Computed values

Crystal & Space group & Case & experiment & Method & Remark & Result \\
\hline
fluorite cadmium fluoride & - & -3% strain applied along the [001] axis & - & GGA-PBEsol & - & strain energy 5.695 meV atom⁻¹; σ (uniaxial, tension positive) -4.463 GPa \\
Hf2TaC3 & P-3m1 & - & - & r²SCAN & - & ab-plane ρ × λ 13.42 10⁻¹⁶ Ω m²; c-axis resistivity scaling figure of merit (ρ_0λ) 15.40 10⁻¹⁶ Ω m²; ν_VRH 0.189; longitudinal sound speed in the polycrystalline material 6.535 km s⁻¹; speed of sound (shear waves, polycrystal) 4.048 km s⁻¹; θ_D from elastic constants 580.9 K \\
fluorite-type lutetium dihydride & - & - & volume 10.62 Å³/atom (diffraction) & AM05 & - & cell volume per atom 10 Å3/atom \\
ScAlN2 & P3m1 & - & - & GGA-PBEsol & - & second-order elastic constant C33 171.8 GPa; second-order elastic constant C44 73.82 GPa; ν_VRH 0.331; longitudinal sound speed in the polycrystalline material 8.490 km s⁻¹; speed of sound (shear waves, polycrystal) 4.270 km s⁻¹; θ_D from elastic constants 618.7 K \\
Ca2AsI & R-3m, No. 166 & - & - & GGA-PBEsol & without LO-TO splitting & top zone-centre optical mode 230 cm⁻¹ \\
wurtzite SiGe & P63mc & +3.6% biaxial strain in the (0001) plane & - & r²SCAN & - & strain along the (0001) plane normal -0.785 % \\
BAlN2 & P3m1, No. 156 & - & - & HSE06@PBE & - & calculated E_g (direct) 6.545 eV \\
rock-salt CaSe & Fm-3m & at 4 GPa & CaSe (NaCl type, Fm-3m) at ambient pressure: band gap 3.85 eV (single crystal, 2 K, indirect, X conduction band to Gamma valence band) & MS2 & - & calculated electronic band gap 2.4 eV \\
WMoC2 & P-3m1, No. 164 & - & - & r²SCAN & - & N(E) within ~0.2 eV of E_F 0.321 states/eV per atom; average Fermi velocity 3.682 10⁵ m/s \\
NiAs-type TiAs & P63/mmc & - & - & WC+SOC & - & N(E) within ~0.2 eV of E_F 0.823 states/eV per atom \\
HfSiC2 & P-4m2, No. 115 & - & - & r²SCAN & - & cell volume per atom 13 Å3/atom \\
AlGaP2 & P3m1, No. 156 & - & - & GGA-PBE & - & cell volume per atom 21 Å3/atom \\
NiAs-type ScTe & P63/mmc & -1.2% uniaxial strain along [0001] & - & r²SCAN & - & lowest zone-center optical phonon frequency (negative if imaginary) 120.5 cm⁻¹ \\
AlIn2As3 & Imm2, No. 44 & - & - & LDA & doubtful: the gap is so narrow that the bands may be inverted & electron effective mass m* 0.02 m0 \\
HfAlCN & R3m, No. 160 & - & - & MACE-MPA-0 (machine-learned potential) & - & second-order elastic constant C11 431.0 GPa; second-order elastic constant C12 187.2 GPa; second-order elastic constant C13 98.02 GPa; second-order elastic constant C33 470.8 GPa; second-order elastic constant C44 34.78 GPa \\
NbW & Pm-3m & - & - & r²SCAN & - & cell volume per atom 17 Å3/atom \\